Task: estimate the PBE result for ordered InSb0.25P0.75 in P-43m, No. 215.
Answer: mixing enthalpy with respect to F-43m InSb and F-43m InP 42.95 meV per atom

Q: What does r2SCAN give for the point defect Ta(Hf) (next to 2 C and 4 N) in Hf2CN in P-1, No. 2 (1 out of 16)?
A: The lattice constant a is 3.239 Å, the length of lattice vector b is 5.597 Å, the cell parameter along the c axis is 5.602 Å, the ⟨d⟩ from the doped site to its 6 NNs is 2.264 Å and the volumetric strain based on volume per atom is -0.689 %.

Q: What does LDA give for the (10-10) surface of moncheite (platinum ditelluride) (10.5 Å thick film)?
A: The vacuum work function is 5.08 eV.
Measurements on PtTe2 (1T, P-3m1) find a work function of 4.65 eV (single crystal, (001) face, ultraviolet photoelectron spectroscopy).

Q: What does PBE+D3 give for the point defect V(Cs)^× in CsKH2F4 in I422, No. 97 (-1.5% biaxial (001) strain, 32-atom supercell, elemental reference states) (remark: doubtful: it includes the strain energy of another functional's geometry)?
A: The defect formation enthalpy ΔHf is 6.79 eV.